First-principles data

We ran PBEsol on neutral Zn on the Cd site (Zn_{Cd}) (next to 3 Se and 1 Te) in Cd2Zn3SeTe4 (Cm) (30-atom cell, from the pure elements) (remark: doubtful) and found that its defect formation enthalpy ΔH_f is 0.0 eV.

When a neutral Ga vacancy (6-fold site) in GaAlO3 (Cm) (30-atom cell, from the pure elements) is calculated with PBEsol, the defect formation enthalpy ΔH_f is 9.6 eV.

When a (101) film of PdPt (about 11 Å thick ({111} on the underlying cubic axes)) is calculated with PBE, the E_vac − E_F is 5.4 eV.

When the neutral Ge vacancy (V_{Ge}) in Sr2Cu2SiGe (Pmm2) (24-atom cell, from the pure elements) is calculated with revPBE+D3(BJ) (remark: doubtful: it includes the strain energy of another functional's geometry), the defect formation enthalpy ΔH_f is 1.9 eV.

We ran PBEsol on the (100) VNbSe4 surface (Cmmm) (17.3 Å film) (remark: doubtful) and found that its net spin moment is 0.1 μB per atom.

In experiments on AgF2 (Pbca), the formation enthalpy is -1.22 eV/atom (298.15 K). We ran PBE+D3(BJ) on α-silver difluoride and found that its enthalpy of formation is -1.1 eV per atom.

When a two-dimensional (2D) nanosheet of Ta3PtS8 is calculated with WC, the computed E_gap is 0.0 eV.

In experiments on GeCrTe3 (R-3), the ordered moment is 3 μB (layered van der Waals crystal, ferromagnetic, single crystal, for Cr, 10 K, magnetization). When GeCrTe3 (R-3) is calculated with LDA, the largest atomic spin magnetic moment is 3.426 Bohr magnetons.

When a neutral H interstitial in YSc2Al3N6 (C2) (36-atom cell, from the pure elements) is calculated with SevenNet-l3i5 (machine-learned potential), the defect formation enthalpy ΔH_f is 1.1 eV.

We ran r2SCAN on Ta2WMoN4 (P-6m2) and found that its density of states N(E) averaged over approximately E_F ± 0.4 eV is 0.306 states/eV per atom.

When the (11-20) surface of SnGe2SeTe2 (P3m1) (4.2 Å film) is calculated with HSE06@PBE, the ionization potential (IP) is 5.1 eV.

We ran HSE06 on S substituting for Cl in Mg2PCl (P-6m2) (1 in 8) (remark: doubtful) and found that its total spin magnetic moment of the cell is 0.000 Bohr magnetons and its largest atomic spin magnetic moment is 0.000 Bohr magnetons.